As measured, Ni1.5FeTi0.5O4 (alloy, spinel, Fd-3m) has a saturation moment per atom of 0.207 μB (from measurements above 20 K). At the r2SCAN+U level, Ni3Fe2TiO8 (space group P4_332, cubic) (remark: the magnetic order is undecided) shows a largest site-resolved magnetic moment of 3.73 Bohr magnetons, a μ_0M_s of 0.32 T and a min(E_non-FM) − EFM of -120 meV per magnetic atom.

As measured, NiMnF6 (LiSbF6 type, R-3) has a saturation moment per atom of 0.569 μB (4.2 K, magnetization vs 1/H). According to r2SCAN+U, NiMnF6 (space group Fm-3m) has a largest site-resolved magnetic moment of 2.58 Bohr magnetons, a μ_0M_s of 0.54 T and a min(E_non-FM) − EFM of 31 meV per magnetic atom.

According to r2SCAN+U, Cr2SiO4 (space group I-42m, tetragonal) has a largest site-resolved magnetic moment of 3.01 Bohr magnetons, a μ_0M_s of 0.00 T and a min(E_non-FM) − EFM of -126 meV per magnetic atom.

According to DFT-r2SCAN, UIrZn (space group P-62m, hexagonal) has a largest site-resolved magnetic moment of 2.09 Bohr magnetons, a μ_0M_s of 0.52 T, an abs(P(EF)) of 40 % and a min(E_non-FM) − EFM of 26 meV per magnetic atom.

According to DFT-r2SCAN, GdPd2Hg (space group Fm-3m) (remark: the magnetic order is undecided) has a largest site-resolved magnetic moment of 7.06 Bohr magnetons, a μ_0M_s of 0.00 T, an abs(P(EF)) of 0.0 % and a min(E_non-FM) − EFM of -4 meV per magnetic atom.

At the DFT-PBE level, Cr2PtAu (space group P4/mmm, tetragonal) shows a largest site-resolved magnetic moment of 2.96 Bohr magnetons, a μ_0M_s of 0.00 T, an abs(P(EF)) of 0.0 % and a min(E_non-FM) − EFM of -486 meV per magnetic atom.

According to DFT-r2SCAN, CuMn4Ge3O12 (space group P1, triclinic) (remark: the magnetic order is undecided) has a largest site-resolved magnetic moment of 4.06 Bohr magnetons, a μ_0M_s of 0.16 T, an abs(P(EF)) of 6 % and a min(E_non-FM) − EFM of -59 meV per magnetic atom.

According to DFT-r2SCAN, EuMgMo2N4 (space group P-3m1, trigonal) (remark: the magnetic order is undecided) has a largest site-resolved magnetic moment of 6.59 Bohr magnetons, a μ_0M_s of 0.94 T, an abs(P(EF)) of 84 % and a min(E_non-FM) − EFM of 0.0 meV per magnetic atom.

At the DFT-r2SCAN level, CoVSe2 (space group P-4m2, tetragonal) shows a largest site-resolved magnetic moment of 1.76 Bohr magnetons, a μ_0M_s of 0.00 T, an abs(P(EF)) of 100 % and a min(E_non-FM) − EFM of -151 meV per magnetic atom.

According to DFT-PBE, EuMnSi (space group Pnma) has a largest site-resolved magnetic moment of 6.61 Bohr magnetons, a μ_0M_s of 0.84 T, an abs(P(EF)) of 44 % and a min(E_non-FM) − EFM of -83 meV per magnetic atom.

At the DFT-r2SCAN level, Mn3GeN4 (space group I-42m, tetragonal) shows a largest site-resolved magnetic moment of 3.53 Bohr magnetons, a μ_0M_s of 0.38 T, an abs(P(EF)) of 100 % and a min(E_non-FM) − EFM of -192 meV per magnetic atom.

According to DFT-r2SCAN, Eu2Ir2Si (space group C2/c, monoclinic) has a largest site-resolved magnetic moment of 6.73 Bohr magnetons, a μ_0M_s of 1.53 T, an abs(P(EF)) of 55 % and a min(E_non-FM) − EFM of 8 meV per magnetic atom.

At the DFT-r2SCAN level, K2PdRhF6 (space group P4/m) shows a largest site-resolved magnetic moment of 1.01 Bohr magnetons, a μ_0M_s of 0.00 T, an abs(P(EF)) of 0.0 % and a min(E_non-FM) − EFM of -62 meV per magnetic atom.

At the r2SCAN+U level, Ni4MnCl10 (space group C2/m, monoclinic) (remark: the magnetic order is undecided) shows a largest site-resolved magnetic moment of 4.48 Bohr magnetons, a μ_0M_s of 0.00 T and a min(E_non-FM) − EFM of 0.0 meV per magnetic atom.

At the DFT-PBE level, Cr3MnB4 (space group Pmm2) shows a largest site-resolved magnetic moment of 1.56 Bohr magnetons, a μ_0M_s of 0.00 T, an abs(P(EF)) of 0.0 % and a min(E_non-FM) − EFM of -4 meV per magnetic atom.

At the r2SCAN+U level, K2AlCrF6 (space group Fm-3m, cubic) shows a largest site-resolved magnetic moment of 4.04 Bohr magnetons, a μ_0M_s of 0.41 T and a min(E_non-FM) − EFM of 0.0 meV per magnetic atom.

At the r2SCAN+rVV10 level, Ni2V2O7 (space group P-31m) shows a largest site-resolved magnetic moment of 1.57 Bohr magnetons, a μ_0M_s of 0.00 T and a min(E_non-FM) − EFM of -60 meV per magnetic atom.

At the DFT-r2SCAN level, GdFe2Ni3 (space group P6/mmm) shows a largest site-resolved magnetic moment of 7.20 Bohr magnetons, a μ_0M_s of 0.01 T, an abs(P(EF)) of 45 % and a min(E_non-FM) − EFM of -21 meV per magnetic atom.

According to DFT-r2SCAN, MnOsAl (space group P-1) has a largest site-resolved magnetic moment of 3.36 Bohr magnetons, a μ_0M_s of 0.00 T, an abs(P(EF)) of 0.0 % and a min(E_non-FM) − EFM of -189.7 meV per magnetic atom.

At the DFT-PBE level, LuNi4Cu (space group P-6m2) shows a largest site-resolved magnetic moment of 0.17 Bohr magnetons, a μ_0M_s of 0.09 T, an abs(P(EF)) of 33 % and a min(E_non-FM) − EFM of 0.0 meV per magnetic atom.

According to DFT-r2SCAN, TlMnFeSe3 (space group C222_1, orthorhombic) has a largest site-resolved magnetic moment of 3.77 Bohr magnetons, a μ_0M_s of 0.00 T and a min(E_non-FM) − EFM of -471.1 meV per magnetic atom.

In experiments on Sr2CrOsO6 (R-3), the ordered moment is 2.03 μB (for Cr, 2 K, neutron powder diffraction) and the saturation moment per atom is 0.022 μB (polycrystal, 4.5 K, vibrating-sample magnetometry up to 35 T). At the PBE+U level, Sr2CrOsO6 (space group R-3, rhombohedral) shows a largest site-resolved magnetic moment of 2.30 Bohr magnetons, a μ_0M_s of 0.00 T and a min(E_non-FM) − EFM of -206 meV per magnetic atom.

According to DFT-r2SCAN, CoNiB2 (space group Pmmn, orthorhombic) (remark: the magnetic order is undecided) has a largest site-resolved magnetic moment of 0.17 Bohr magnetons, a μ_0M_s of 0.00 T, an abs(P(EF)) of 0.0 % and a min(E_non-FM) − EFM of -1 meV per magnetic atom.

According to DFT-r2SCAN, Mn3CoH5 (space group C2/c, monoclinic) has a largest site-resolved magnetic moment of 3.18 Bohr magnetons, a μ_0M_s of 0.00 T and an abs(P(EF)) of 0.0 %.

According to DFT-r2SCAN, Li2Cu2F7 (space group Cc, monoclinic) has a largest site-resolved magnetic moment of 1.03 Bohr magnetons and a min(E_non-FM) − EFM of -18 meV per magnetic atom.

According to DFT-r2SCAN, Ti2MnCo2Sb3 (space group P3_1, trigonal) has a largest site-resolved magnetic moment of 4.02 Bohr magnetons, a μ_0M_s of 0.32 T, an abs(P(EF)) of 88 % and a min(E_non-FM) − EFM of 5.6 meV per magnetic atom.

According to r2SCAN+U, Ni9O10 (space group P-1, triclinic) has a largest site-resolved magnetic moment of 1.66 Bohr magnetons, a μ_0M_s of 0.00 T and a min(E_non-FM) − EFM of -71 meV per magnetic atom.

According to r2SCAN+D4, MoI3 (space group Pmmn, orthorhombic) has a largest site-resolved magnetic moment of 2.07 Bohr magnetons and a μ_0M_s of 0.00 T.

According to r2SCAN+U, orthorhombic CaVO3 (space group Pnma, orthorhombic) has a largest site-resolved magnetic moment of 0.76 Bohr magnetons, a μ_0M_s of 0.00 T and a min(E_non-FM) − EFM of -27 meV per magnetic atom.

At the r2SCAN+U level, Bi2CoO5 (space group Cmc21) shows a largest site-resolved magnetic moment of 2.87 Bohr magnetons, a μ_0M_s of 0.00 T and a min(E_non-FM) − EFM of -266 meV per magnetic atom.

At the DFT-r2SCAN level, TaNi (space group Pm-3m) shows a largest site-resolved magnetic moment of 0.42 Bohr magnetons, a μ_0M_s of 0.32 T, an abs(P(EF)) of 26 % and a min(E_non-FM) − EFM of 7 meV per magnetic atom.

At the DFT-r2SCAN level, GdHg5 (space group P6_322, hexagonal) shows a largest site-resolved magnetic moment of 7.15 Bohr magnetons, a μ_0M_s of 0.00 T, an abs(P(EF)) of 0.0 % and a min(E_non-FM) − EFM of -1 meV per magnetic atom.